Task: estimate the HSEsol result for AuAgFe4Y6 (I4/mmm, no. 139) (remark: doubtful: it relaxed to a cell whose proportions differ from the given one's by over 8%).
Answer: volume 22.3 Å³ per atom

Task: estimate the rev-vdW-DF2 result for W3Se2Te4 (P3m1) (-1.6% uniaxial strain along [1-100]).
Answer: volume 24.3 Å³ per atom

Q: What does r2SCAN+rVV10 give for palladium diselenide (PdSe2) (P2_1/c, no. 14) (-3% biaxial (010) strain at constant perpendicular cell length)?
A: The energy relative to the unstrained cell is 16.96 meV/atom and the mean in-plane stress, positive in tension is -4.350 GPa.

Task: estimate the vdW-DF2 result for InMnZr2 (P4/mmm, no. 123).
Answer: transverse speed of sound in a polycrystal 2.225 km/s and elastic Debye temperature 270.7 K

Task: estimate the HSE06+D3 result for WSSe (P3m1, no. 156) (P3m1 ordering, 20% unlike pairs).
Answer: energy relative to the P3m1 order with 13% unlike pairs -1.457 meV/atom

Q: What does PBEsol give for NiLaAs2 (P4/nmm, no. 129) (+2% biaxial strain parallel to (001))?
A: The volume is 20.0 Å³ per atom.

In experiments on HgS (F-43m), the volume is 25.05 Å³/atom (diffraction).
Task: estimate the r2SCAN+D3(BJ) result for mercury sulfide (HgS) (P6_3/mmc, no. 194).
Answer: volume 21.3 Å³ per atom

Q: What does GW (G0W0@r2SCAN) give for AlCd2NS2 (Cmc2_1, no. 36) (keeping the Zn2AlNS2 lattice)?
A: The calculated smallest direct gap is 3.336 eV.

Task: estimate the PBEsol result for SnCd6SiNF (F-43m, no. 216).
Answer: energy of formation 0.18 eV per atom

Task: estimate the LDA result for CuCo4Ta (F-43m, no. 216) (+3% biaxial strain parallel to (001)).
Answer: density of states within about 0.2 eV of the Fermi level 1.383 states/eV per atom, spin polarisation near the Fermi level -54.32 % and largest spin moment on one atom 0.803 μB

Task: estimate the r2SCAN result for Lu4CO3 (Cmmm, no. 65) (-4.5% biaxial (001) strain at constant perpendicular cell length).
Answer: mean distance to the nearest neighbour 2.258 Å, shortest distance from O to its first shell of neighbours 2.262 Å and longest distance from O to its first shell of neighbours 2.343 Å

Task: estimate the PET-MAD-S 1.6 (machine-learned potential) result for Pt6TiIn (P4/mmm, no. 123).
Answer: shear modulus (Hill average) 77.90 GPa, Young's modulus (Hill average) 204.2 GPa, elastic constant C11 270.9 GPa, elastic constant C12 134.8 GPa, elastic constant C13 134.7 GPa and elastic constant C33 265.6 GPa